According to r2SCAN, SiGe₃O₈ (space group P2) has a calculated band gap E_g of 3.50 eV.

According to r2SCAN, Pb₅S₃Se₂ (space group R-3m) (uniaxial strain ε = -1.5% along [0001]) (remark: without LO-TO splitting) has a maximum zone-center phonon frequency (no LO-TO splitting) of 230 1/cm.

At the HSE06 level, beta-Y₂Si₂O₇ shows a calculated band gap E_g of 6.61 eV.

According to PBEsol, Zr₃NiAuCuAl₃ (space group P-6) has a K_0 of 142 GPa.

At the EV93 level, Ag₂SeI₄ (space group I4/m) (remark: doubtful) shows a directionally averaged hole effective mass (harmonic mean) of 1.782 m_0.

According to BEEF-vdW, Sc₃CoIn₂ (space group P4/mmm) (under biaxial strain of +2.4% in the (110) plane) has a DOS within ~0.2 eV of E_F of 0.547 states/eV per atom, a highest spin magnetic moment among all atomic sites of 1.075 Bohr magnetons and a mean in-plane stress (negative in compression) of 2.936 GPa.

According to HISS, SrPtP2 (space group P2/m) (on the lattice of SrPtAs2) has a lowest zone-center optical phonon frequency (negative if imaginary) of 78.18 1/cm.

At the r2SCAN level, WAl₂Cu (space group P4/mmm) (constrained to the WPt₂Cu lattice) shows an average nearest-neighbour interatomic distance of 2.653 Å and a mean Al-site bond distance (CN = 12) of 2.735 Å.

According to PET-OMat-S (machine-learned potential), Ta₂PdSi₂ (space group Immm) (constrained to the Zr₂PdSi₂ lattice) (remark: without LO-TO splitting) has a maximum zone-center phonon frequency (no LO-TO splitting) of 442 1/cm.

According to r2SCAN, LaTiPd₂Zn (space group I-4m2) has a formation energy from the elements of -0.57 eV per atom.

According to vdW-DF-cx, Pb2CuZnO4 (space group P4/mmm) has a calculated band gap E_g of 0.00 eV.

At the r2SCAN level, CuGa₅Te₈ (space group P-42m) (remark: without LO-TO splitting) shows a maximum zone-center phonon frequency (no LO-TO splitting) of 235 1/cm.

According to rVV10, VReS₃Se (space group P3m1) has a lowest zone-center optical phonon frequency (negative if imaginary) of 33.34 1/cm.

According to rVV10, TiVTaS6 (space group P3m1) (on the lattice of TiSnTaS6) has a lowest zone-center optical phonon frequency (negative if imaginary) of -145.3 1/cm.

According to WC, CoNi₃Cu₂Sn₂ (space group Fmmm) (at 6 GPa) has a V/N of 12.4 Å³/atom.

At the rev-vdW-DF2 level, Pd2AuCu (space group P4/mmm) shows a calculated band gap E_g of 0.00 eV.

At the HISS level, CaMn₂P₂ (space group P-3m1) (uniaxial strain ε = -1.5% along [0001]) (remark: doubtful) shows a V/N of 21.0 Å³/atom.

According to r2SCAN, YLu₃Zr₂P₆ (space group Amm2) (under biaxial strain of -1.5% in the (010) plane) has a V/N of 19.7 Å³/atom.

According to PET-OMAD-S (machine-learned potential), Ga₂S₂Te (space group I4₁md) has a V/N of 25.1 Å³/atom.

Experimentally, CS2 (Cmce) at ambient pressure has a highest zone-centre phonon of 1530 cm⁻¹ (ATR infrared). According to rVV10, CS₂ (space group Cmce) (at 1.5 GPa) (remark: without LO-TO splitting) has a maximum zone-center phonon frequency (no LO-TO splitting) of 1508 1/cm.

According to revTPSS, TaTi₂SiC₄ (space group P3m1) (remark: doubtful: it includes the strain energy of another functional's geometry) has a formation energy from the elements of -0.13 eV per atom.

According to r2SCAN, AuIrO2 (space group P63/mmc) (remark: without LO-TO splitting) has a maximum zone-center phonon frequency (no LO-TO splitting) of 646 1/cm.

At the AM05 level, LiLaPtSn (space group F-43m) shows a formation energy from the elements of -0.83 eV per atom.

According to PBEsol, Sr2HfS4 (space group Pbam) (+0.5% uniaxial strain along [010]) has an energy relative to the unstrained structure of 0.090 meV/atom and a σ_uniaxial (tensile > 0) of 0.235 GPa.

At the PBEsol level, CaPtGa₆ (space group P4/mmm) shows a formation energy from the elements of -0.48 eV per atom.

At the r2SCAN level, half-Heusler TaFeSb (space group F-43m) (+0.8% biaxial strain in the (111) plane) shows a V/N of 17.4 Å³/atom.

At the r2SCAN level, Ca₂GaSi (space group Amm2) shows a calculated band gap E_g of 0.00 eV.

At the LDA level, MgZrPtAg (space group F-43m) shows a V/N of 17.1 Å³/atom.

According to HISS, RuPt₂Li (space group P4/mmm) has a calculated band gap E_g of 0.00 eV.

At the r2SCAN level, BaNi₂Al₂ (space group C2/m) (constrained to the BaNi₂Ga₂ lattice) shows a DOS within ~0.2 eV of E_F of 0.615 states/eV per atom, a polarization-averaged intraband plasma energy of 3.316 eV and a mean ρ_0 × λ over crystal directions of 19.22 10⁻¹⁶ Ω m².

According to r2SCANh, K2NaBi (space group P63/mmc) (-3% biaxial strain in the (0001) plane) has a calculated lowest direct band-gap energy E_dir of 0.699 eV.

At the r2SCAN level, Zn4CdS5 (space group I-4m2) shows a V/N of 20.6 Å³/atom.